First-principles data

Formula, Symmetry, Case, experiment, Method, Remark, Result
ZnTlInSnP4, I-4, -, -, DFT-HSE06, -, theoretical energy band gap 1.05 eV
Ag2CoAl3, P4/mmm, -, -, PBEsol+DMFT, -, theoretical energy band gap 0.00 eV
CaPd2PSi, I4mm, -, -, DFT-HSE06, doubtful: it includes the strain energy of another functional's geometry, formation enthalpy -0.96 eV/atom
AgAuSn, F-43m, -, -, revTPSS, -, formation enthalpy -0.03 eV/atom
LaZrN2I, P2_1/m, under an applied pressure of 2 GPa, -, DFT-r2SCAN, -, softest optical mode frequency at q = 0 (negative if unstable) 53.66 cm^-1
BaGeAs, P-6m2, -, -, DFT-HSE06, -, formation enthalpy -0.68 eV/atom
B4 magnesium monosulfide, -, -, MgS (Fm-3m): volume 17.61 Å³/atom (diffraction), SCAN+rVV10, -, average volume per atom 22.3 Å3/atom
Ga3AlN3P, P3m1, -, -, MACE-MPA-0 (machine-learned potential), -, formation enthalpy -0.55 eV/atom